{"formula": "SnSeTe", "sg": "C2/m", "case": "on the lattice of PtSeTe", "xc": "r2SCAN+rVV10", "bulk modulus B [GPa]": 118}
{"formula": "Ta5Fe", "sg": "P4/mmm", "xc": "MACE-MPA-0 (machine-learned potential)", "remark": "without LO-TO splitting", "highest phonon wavenumber at q = 0 (without LO–TO splitting) [cm^-1]": 214}
{"formula": "trisodium phosphate", "sg": "Pnma", "xc": "HSE06+D3(BJ)", "theoretical band gap Eg [eV]": 5.68}
{"formula": "gold tantalum chloride AuTaCl6", "sg": "R-3", "xc": "DFT-HSE06", "remark": "doubtful: it includes the strain energy of another functional's geometry", "formation enthalpy [eV/atom]": -1.02}
{"formula": "intermetallic Ti4CoNiAl5", "sg": "Pm", "case": "(010) in-plane biaxial strain of -3%", "xc": "BLYP", "DOS near EF (about ±0.4 eV) [states/eV per atom]": 0.617}
{"formula": "Hf2MnS3Se3", "sg": "Cm", "xc": "DFT (LDA)", "magnetic moment per atom [Bohr magnetons per atom]": 0.33}
{"formula": "NaSr2Fe2N3", "sg": "Cc", "xc": "DFT-HSE06", "theoretical Eg^dir [eV]": 1.763, "largest single-site spin moment (m_max) [μ_B]": 3.075}
{"formula": "intermetallic CoRu2Cu", "sg": "P4/mmm", "xc": "DFT-PBEsol", "polycrystalline longitudinal sound velocity [km/s]": 6.176, "aggregate shear-wave velocity VS [km/s]": 3.275, "Debye temperature ΘD from the average sound velocity [K]": 474.2}
{"formula": "Pt3Ni3GeSi5", "sg": "P4mm", "xc": "DFT-HSE06", "theoretical band gap Eg [eV]": 0.00}
{"formula": "lithium manganese tin oxide Li2Mn2SnO6", "sg": "Cmce", "xc": "DFT-r2SCAN", "largest single-site spin moment (m_max) [μ_B]": 3.710}
{"formula": "LaCrO3", "sg": "R-3c", "case": "+3% biaxial strain in the (10-10) plane", "measured": "unstrained LaCrO3 (Pnma): ordered moment 2.8 μB (powder, for Cr, neutron diffraction)", "xc": "mBJ", "largest single-site spin moment (m_max) [μ_B]": 2.647}
{"formula": "Ta2SiSeTe", "sg": "P3m1", "case": "-2% uniaxial strain along [1-100]", "xc": "DFT (LDA)", "DOS near EF (about ±0.2 eV) [states/eV per atom]": 0.269}
{"formula": "Zr6CSn", "sg": "R-3", "xc": "DFT-HSE06", "bulk modulus B [GPa]": 114}
{"formula": "ordered CdS0.5Se0.25Te0.25", "sg": "P3m1", "xc": "DFT (LDA)", "shear modulus (VRH average) [GPa]": 15.60, "E_VRH [GPa]": 42.80, "stiffness matrix element C11 [GPa]": 77.22, "stiffness matrix element C12 [GPa]": 47.27, "stiffness matrix element C13 [GPa]": 40.60, "stiffness matrix element C33 [GPa]": 89.90}
{"formula": "ordered In0.375Ga0.625As0.875Sb0.125", "sg": "Pm", "xc": "DFT-r2SCAN", "average distance from the As site to its 4 nearest neighbors [angstrom]": 2.536}
{"formula": "tungsten molybdenum vanadium telluride W2MoVTe8", "sg": "P3m1", "case": "(0001) in-plane biaxial strain of -0.75%", "xc": "rev-vdW-DF2", "average volume per atom [Å³/atom]": 25.1}